DFT results

Formula & Space group & System & Functional & Remark & Result & lab value \\
\hline
MnP-type rhodium monosilicide & - & - & r2SCAN & - & magnetic moment 0.00 Bohr magnetons per atom & - \\
tetragonal Al2MgTe4 & I-4, tetragonal & - & r2SCAN+rVV10 & - & calculated E_g 2.56 eV & - \\
monoclinic VBa2O4 & P2_1/c, monoclinic & - & r2SCAN+U & - & volume 17.3 Å3/atom & - \\
hexagonal Co13Nd3B2 & P6/mmm, hexagonal & - & r2SCAN & - & heat of formation -0.08 eV/atom & - \\
rhombohedral InZnAsTe & R3m, rhombohedral & - & strained cells' levels (r2SCAN, without spin-orbit coupling) & - & deformation potential Ξ of the conduction band 6.1 eV & - \\
BaAu2S2 & I41/amd & - & r2SCAN+rVV10 & - & highest principal lattice thermal conductivity (LTC) at 300 K from an r2SCAN phonon BTE calculation 1.78 W/(m K) & - \\
orthorhombic AlHg2CuTe4 & Pmn2_1, orthorhombic & - & HSE06 & - & calculated E_g 1.01 eV & - \\
zinc-blende cadmium(II) selenide & F-43m, cubic & - & Boltzmann equation in r2SCAN & - & relative coherence contribution to the lattice thermal conductivity at 300 K (BTE, r2SCAN) 2.00 %; r2SCAN Boltzmann-transport lattice thermal conductivity anisotropy (highest/lowest direction) at 300 K 1.00; r2SCAN BTE phonon thermal conductivity κ_ph in the direction of poorest heat conduction at 300 K 8.27 W/(m K); average frequency-normalised phonon linewidth at 300 K (Boltzmann transport, r2SCAN) 2.80 %; r2SCAN direction-averaged lattice thermal conductivity κ_L at 300 K 8.3 W/(m K) & CdSe (hexagonal, P63mc): thermal conductivity 0.09 W/(cm K) \\
orthorhombic Co2CaSi3 & Cmcm, orthorhombic & - & r2SCAN & - & heat of formation -0.51 eV/atom & - \\
hexagonal tantalum diboride & - & (11-22) surface plane & PBEsol & - & work function φ 4.41 eV & TaB2 (P6/mmm): work function 4.09 eV (298 K) \\
tetragonal Pr5Si4 & P4_12_12, tetragonal & wavelength: 633, thickness: 10 & PBEsol, for the best-conducting or the mean polarisation & above a zero of ε1 at 0.98 eV that is too damped to count & first plasmon energy E_p (best-conducting or mean polarisation) 13.18 eV & - \\
orthorhombic Sc2Cu2Ba4O9 & Fmmm, orthorhombic & - & r2SCAN+U & - & bulk modulus 102 GPa & - \\
hexagonal Fe6SiB2 & P-62m, hexagonal & - & r2SCAN & - & magnetic moment 1.51 Bohr magnetons per atom & - \\
Pt2Ge & I4/mmm & - & r2SCAN & - & volume 16.6 Å3/atom & - \\
trigonal Hf6C & P-31m, trigonal & - & the bands' velocities (r2SCAN, with PBEsol's spin-orbit correction) & - & plasma frequency (r2SCAN, with any SOC correction) 2.25 eV & - \\
hexagonal NiHf6Sb2 & P-62m, hexagonal & (10-10) surface plane, spin-paired calculation & r2SCAN & - & work function φ 4.10 eV & - \\
cubic niobium(II) oxide (NbO) & Pm-3m, cubic & - & HSE06, intrinsic part, bands filled at 300 K & - & spin-Hall conductivity (SHC) at the HSE06 level -32 ħ/e S/cm; σ_SH (HSE06, spin ∥ spin current) 0 ħ/e S/cm & - \\
orthorhombic GaNi2Dy & Pnma, orthorhombic & - & r2SCAN & - & bulk modulus 117 GPa & - \\
trigonal InSiO3 & P-31m, trigonal & - & r2SCAN & - & calculated direct band gap 3.56 eV & - \\
monoclinic ScB3O6 & C2, monoclinic & - & r2SCAN, harmonic & - & lowest zone-center optical phonon frequency from r2SCAN (imaginary modes shown as negative) 154 cm-1; highest Γ-point phonon frequency without LO-TO splitting (r2SCAN) 1525 cm-1; lowest cell-doubling phonon frequency (r2SCAN, negative if imaginary) -32 cm-1; phonon ω_min (r2SCAN, negative if imaginary, else 0) -32 cm-1; ω_max (r2SCAN) 1580 cm-1 & - \\
trigonal BaCo2P2O8 & P-3, trigonal & - & HSE06, on the structure from r2SCAN+U & - & electronic contribution to the relative permittivity at the HSE06 level 2.60 & - \\
hexagonal gallium monotelluride (GaTe) & P6_3/mmc, hexagonal & - & HSE06 & - & calculated direct band gap 1.80 eV; ρ 4.93 g/cm³ & GaTe (P63/mmc): smallest direct gap 1.45 eV (film, optical transmission); GaTe (monoclinic, C2/m): density 5.44 g/cm³ \\
orthorhombic ZrHfP & Pnma, orthorhombic & - & r2SCAN & - & ρ 9.03 g/cm³; decomposition energy ΔE_d (compound minus competing phases) 12 meV/atom; cohesive energy (E_coh) 6.29 eV/atom; density of states at the Fermi level 0.59 per eV per atom & - \\
trigonal ZnGeTeO6 & P312, trigonal & - & r2SCAN+rVV10 & - & heat of formation -1.52 eV/atom & - \\
trigonal CrLaTeO6 & P-31c, trigonal & (10-13) surface plane & r2SCAN & may be polar & specific surface energy 1.17 J m⁻² & - \\
monoclinic Cd2HgS3 & Cc, monoclinic & - & r2SCAN & - & ρ 5.64 g/cm³; decomposition energy ΔE_d (compound minus competing phases) 15 meV/atom; cohesive energy (E_coh) 2.52 eV/atom & - \\
cubic PtTi2 & Fd-3m, cubic & (111) surface plane & r2SCAN & - & specific surface energy 2.10 J m⁻² & - \\
rhombohedral Al2CS & R-3m, rhombohedral & - & HSE06 & - & calculated direct band gap 2.96 eV & - \\
hexagonal HfCe3Sb5 & P6_3/mcm, hexagonal & - & r2SCAN & - & heat of formation -1.12 eV/atom & - \\
pyrochlore gadolinium titanate & - & - & r2SCAN & - & bulk modulus 202 GPa & bulk modulus 176 GPa (high-pressure X-ray diffraction) \\
orthorhombic ZrCa2O4 & Pbam, orthorhombic & temperature: 300, mass of: Ca, mass: 137.3 & Boltzmann equation in r2SCAN, with Ca's mass set to 137.3 & - & average lattice thermal conductivity at 300 K (BTE, r2SCAN) with the atomic mass of one element changed 7.18 W/(m K); maximum directional κ_L at 300 K from the r2SCAN phonon Boltzmann transport equation with one element's mass modified 10.05 W/(m K); smallest principal component of the lattice thermal conductivity tensor at 300 K from the Boltzmann transport equation with r²SCAN and a modified mass for one element 5.68 W/(m K); lattice thermal conductivity anisotropy κ_max/κ_min at 300 K with one element's mass changed (BTE, r2SCAN) 1.77; mean phonon thermal conductivity of the isotopically pure crystal at 300 K from the Boltzmann transport equation in r2SCAN, with the mass of one element altered 7.29 W/(m K); mean phonon Γ/ω at 300 K (r2SCAN BTE, atomic mass of one species altered) 2.49 % & - \\
rhombohedral Sn2Li2Se3 & R-3m, rhombohedral & temperature: 600, bands: hse06, carriers: electrons, doping: 19 & perturbation theory (r2SCAN) & - & electronic dielectric constant supplied to AMSET 12.0 & - \\